First-principles data

- tetragonal Al2Pt in P4/mmm, #123: PBEsol density of electronic states g(E) within roughly 0.2 eV on either side of the Fermi level 0.415 states/eV per atom, ⟨vF⟩ 8.023 10⁵ m/s
- LaPdRuSn2 in I-4m2, -0.8% uniaxial strain along [001]: PBEsol density of electronic states g(E) within roughly 0.2 eV on either side of the Fermi level 0.673 states/eV per atom, strain energy per atom 0.398 meV per atom, uniaxial normal stress (compression negative) -0.594 GPa
- monoclinic Mo3P2Ru3 in Pm, #6, at p = 4 GPa: r2SCAN density of electronic states g(E) within roughly 0.2 eV on either side of the Fermi level 0.677 states/eV per atom
- cubic tetranickel nitride in P-43m, #215, -1% (001) biaxial strain: LAK density of electronic states g(E) within roughly 0.2 eV on either side of the Fermi level 0.830 states/eV per atom
- CuSbCl2I2 in P3m1: PBEsol density of electronic states g(E) within roughly 0.2 eV on either side of the Fermi level 0.604 states/eV per atom
- cubic GaSiZn2 in Fm-3m, #225, at p = 4 GPa: PBEsol (remark: doubtful: the k-mesh, or the interpolation on it, may be too coarse) density of electronic states g(E) within roughly 0.2 eV on either side of the Fermi level 0.412 states/eV per atom, ⟨vF⟩ 11.14 10⁵ m/s
- ZrSnSe4 in Cmmm: rev-vdW-DF2 density of electronic states g(E) within roughly 0.2 eV on either side of the Fermi level 0.282 states/eV per atom
- tetragonal CoMnPd3Pt3 in P-4m2, #115, -3.6% strain applied along the [001] axis: RPBE density of electronic states g(E) within roughly 0.2 eV on either side of the Fermi level 1.123 states/eV per atom, spin polarization near the Fermi level -27.40 %, highest spin moment of any atom 3.772 μ_B
- monoclinic As4Mo4PW in Cm, #8, (001) in-plane biaxial strain of +2.4%, no out-of-plane cell relaxation: SCAN density of electronic states g(E) within roughly 0.2 eV on either side of the Fermi level 0.410 states/eV per atom
- hexagonal GeSn in P-6m2, #187, +2% (11-20) biaxial strain: LAK density of electronic states g(E) within roughly 0.2 eV on either side of the Fermi level 0.011 states/eV per atom
- hexagonal Bi3GaSc2 in P-6m2, #187, -1.5% (11-20) biaxial strain: PBE density of electronic states g(E) within roughly 0.2 eV on either side of the Fermi level 0.611 states/eV per atom, strain energy per atom 1.292 meV per atom, average of the two in-plane principal stresses (tension taken as positive) -0.530 GPa
- IrCuAl6 in P-6m2, at 3 GPa: r2SCAN density of electronic states g(E) within roughly 0.2 eV on either side of the Fermi level 0.296 states/eV per atom
- tetragonal Co2FeNi in P4/mmm, #123: PBE density of electronic states g(E) within roughly 0.2 eV on either side of the Fermi level 0.911 states/eV per atom, ⟨vF⟩ 3.105 10⁵ m/s, spin polarization near the Fermi level -65.90 %, highest spin moment of any atom 2.675 μ_B, isotropically averaged Drude plasma energy 6.253 eV, free-carrier plasma energy in the ab plane 6.164 eV
- tetragonal NbO3Sr in P4/mbm, #127, +1.6% strain applied along the [001] axis: LDA (VWN) density of electronic states g(E) within roughly 0.2 eV on either side of the Fermi level 0.252 states/eV per atom
- tetragonal dimanganese antimonide in P4/nmm, #129, ↑↓↑↓ spin stacking of (110) planes: PBEsol density of electronic states g(E) within roughly 0.2 eV on either side of the Fermi level 0.795 states/eV per atom, highest spin moment of any atom 3.067 μ_B, energy referenced to the solution from a ferromagnetic initial guess -127.6 meV per Mn atom [experimental value: Mn2Sb (P4/nmm): ordered moment 2.13 μB (single crystal, for Mn, single-crystal neutron diffraction extrapolated to 0 K)]
- NbW2 in Fmmm, +2.4% biaxial strain in the (001) plane: LAK density of electronic states g(E) within roughly 0.2 eV on either side of the Fermi level 0.460 states/eV per atom, ⟨vF⟩ 7.152 10⁵ m/s